First-principles data

Task: estimate the EAM (force field) result for PdAu6Al (space group P4/mmm).
Answer: bulk modulus K 151 GPa

Task: estimate the r2SCAN result for AgCd2AlSe4 (space group Cm).
Answer: electron effective mass m* 0.13 m_0

Experiment gives BiSeI (Pnma) an optical gap of 1.29 eV (roughly, at an unstated temperature, by diffuse reflectance, on a single crystal).
Q: What does r2SCAN+D3(BJ) give for BiSeI (bismuth selenoiodide) (space group P21/m) (+1% biaxial strain parallel to (100))?
A: The calculated E_g is 1.55 eV.

Q: What does HSE06 give for CdZrN2 (space group I41/amd) (using the MgZrN2 cell parameters)?
A: The electron effective mass m* is 0.49 m_0.

Q: What does r2SCAN give for Pb5GeSe3S3 (space group P4/mmm)?
A: The calculated E_g is 0.53 eV.

Q: What does HSEsol give for Ca2Ti2As2OCl2 (space group I4/mmm)?
A: The largest on-site spin moment is 0.769 Bohr magnetons.

Q: What does PBEsol give for RbLaSe2 (space group R-3m)?
A: The softest optical mode frequency at q = 0 (negative if unstable) is 66.33 cm^-1, the mean electronic dielectric constant ε_∞ is 5.354, the mean long-wavelength refractive index is 2.314 and the Δn (n_e − n_o) is -0.317.

Q: What does r2SCAN give for MgCd2WN4 (space group I-42m)?
A: The calculated minimum direct energy gap is 2.490 eV.